DFT results

formula	symmetry	system	method	remark	result	experiment
TiSi	Cmmm	+1.5% biaxial strain in the (010) plane	DFT (PBEsol)	-	min. optical phonon freq. at Γ (imag. as negative) 165.2 cm⁻¹	-
Zn₂SSe	P3m1, no. 156	+1% isotropic strain within the (0001) plane	Stillinger-Weber (force field)	-	atomic volume 21.6 Å³ per atom	-
Ni₂GeSi	Pmc2₁, no. 26	+3% isotropic strain within the (001) plane	SevenNet-l3i5 (machine-learned potential)	-	atomic volume 13.1 Å³ per atom	-
defect chalcopyrite HgGa₂Se₄	-	-1.5% [001] uniaxial strain	MS2	-	electron effective mass 0.14 m₀	-
AgAu2Sb2	I4/mmm	-	DFT (PBE)	-	formation energy 0.16 eV per atom	-
SnSi₃O₈	P1, no. 1	keeping the Si₃GeO₈ lattice	DFT (r2SCAN)	-	calculated minimum direct band gap 4.544 eV	-
HfZrO₄	Cmmm, no. 65	-1.6% [001] uniaxial strain	DFT (PBEsol)	-	longest O–neighbour distance in the first coordination sphere 2.105 angstrom; average transverse strain 0.537 %	-
In₃AlP₃As	P3m1, no. 156	+1.5% [0001] uniaxial strain	PET-OMat-S (machine-learned potential)	-	energy relative to the unstrained structure 2.003 meV/atom; tension-positive uniaxial stress 1.651 GPa	-
NbRuMo	P3m1, no. 156	-	DFT (PBEsol)	-	density of electronic states g(E) within roughly 0.2 eV on either side of the Fermi level 1.213 states/eV per atom; mean carrier speed at the Fermi energy 3.840 10⁵ m/s	-
AlFe3O6	R3	-	r²SCAN+rVV10	-	largest atomic spin magnetic moment 4.016 Bohr magnetons	-
CsTlCl₃	Fm3̄m, no. 225	uniaxial [111] strain of +2%, laterally clamped	DFT (PBE)	-	directionally averaged hole effective mass (harmonic mean) 0.663 m₀; energy relative to the unstrained structure 0.752 meV/atom; tension-positive uniaxial stress 0.301 GPa	-
Al3As2Sb	P3m1	-4.5% biaxial strain in the (11-20) plane	DFT (PBE)	-	energy relative to the unstrained structure 42.43 meV/atom; half-trace of the in-plane stress tensor (compression negative) -5.966 GPa	-
La₂ZnTiO₆	R3̄, no. 148	-	MACE-MPA-0 (machine-learned potential)	-	formation energy -3.13 eV per atom	-
LaYTe6	Amm2	+0.5% biaxial strain in the (001) plane	PBE+D3(BJ)	-	density of electronic states g(E) within roughly 0.2 eV on either side of the Fermi level 0.265 states/eV per atom; energy relative to the unstrained structure 0.758 meV/atom; half-trace of the in-plane stress tensor (compression negative) 0.714 GPa	-
HgZn₂S₃	P6₃mc, no. 186	-	DFT (PBE)	-	a-axis lattice constant 3.958 angstrom; c-axis length 19.70 angstrom; theoretical density 5.310 g cm⁻³; mean distance to the closest neighbouring atom 2.391 angstrom	-
Na2O	Fm-3m	+3% shear strain between [001] and [110]	optB88-vdW	-	electron effective mass 0.33 m₀	-
Ga₆PN₅	P31m, no. 157	+1.5% isotropic strain within the (0001) plane	GFN1-xTB (tight binding)	-	atomic volume 14.7 Å³ per atom	-
InBN₂	P3m1, no. 156	-	PW91	-	calculated minimum direct band gap 0.849 eV	-
Sc2GaN3	P3m1	P3m1 order with 17% unlike pairs	DFT (PBE)	-	formation energy -1.23 eV per atom	-
Ca₂TiGeN₄	I4̄, no. 82	-2% isotropic strain within the (001) plane	DFT (PBEsol)	-	a-axis lattice constant 5.266 angstrom; c-axis length 7.959 angstrom; theoretical density 3.862 g cm⁻³; mean distance to the closest neighbouring atom 2.002 angstrom; d_min(Ti–first shell) 1.911 angstrom; longest Ti–neighbour distance in the first coordination sphere 1.911 angstrom	-
gamma-Sn₃N₄	-	pressurized to 3 GPa	DFT (PBE)	-	electron effective mass 0.08 m₀	-
Ti3Mo3C2O4	P-3m1	on the lattice of Ti3Mo3C2N4	DFT (LDA)	doubtful: the average over energy may be far from the value at the Fermi level itself, and can even change the other way	density of electronic states g(E) within roughly 0.4 eV on either side of the Fermi level 0.508 states/eV per atom	-
ZrPbSe₄	P3̄m1, no. 164	-	DFT (PBE)	-	density of electronic states g(E) within roughly 0.4 eV on either side of the Fermi level 0.400 states/eV per atom	-
orthorhombic SnSe	Pnma, no. 62	+1.5% [100] uniaxial strain	LAK	doubtful: the k-points may have missed a band edge, or a crossing of bands	calculated minimum direct band gap 1.356 eV	unstrained SnSe (orthorhombic (GeS-type, Pnma)): smallest direct gap = 1.07 eV (single crystal, 20 K, photoreflectance)
InBSeF4	F-43m	-	SevenNet-l3i5 (machine-learned potential)	without LO-TO splitting	highest phonon wavenumber at q = 0 (without LO–TO splitting) 984 cm⁻¹	-
GeSi2C2Sn	Imm2	at 9 GPa	DFT (r2SCAN)	-	calculated VBM–CBM gap 0.00 eV	-
TiCu	P63/mmc	-	EAM (force field)	doubtful: it relaxed to a cell whose proportions differ from the given one's by over 8%	Voigt–Reuss–Hill shear modulus 31.15 GPa; Young's modulus E in the Hill approximation 84.32 GPa; elastic constant C11 133.7 GPa; elastic constant C12 96.27 GPa; elastic constant C13 55.08 GPa; elastic constant C33 183.4 GPa	TiCu (amorphous): Young's modulus = 96.7 GPa (293 K)
Co	Im3̄m, no. 229	-	PW91	-	density of electronic states g(E) within roughly 0.2 eV on either side of the Fermi level 1.426 states/eV per atom; mean carrier speed at the Fermi energy 3.313 10⁵ m/s; spin polarisation of the electronic states near the Fermi level -79.80 %; largest atomic spin magnetic moment 1.760 Bohr magnetons	Co (Im-3m): ordered moment = 1.7 μB (film, for Co)
WMo₃O₁₂	Pm, no. 6	-	HSE03	-	calculated minimum direct band gap 3.356 eV	-
Fe₅Mn₄Pt	P4/mmm, no. 123	-	DFT (PBEsol)	-	atomic volume 11.2 Å³ per atom	-
WMoS₄	P6̄m2, no. 187	-	DFT (LDA)	-	calculated minimum direct band gap 1.550 eV	Mo0.5W0.5S2 (alloy, 2H, P63/mmc): smallest direct gap = 1.94 eV (80 K, reflectance spectroscopy)
monoclinic CoGe	-	[010]–[100] shear strain: +1.5%	DFT (r2SCAN)	-	density of electronic states g(E) within roughly 0.2 eV on either side of the Fermi level 0.522 states/eV per atom	-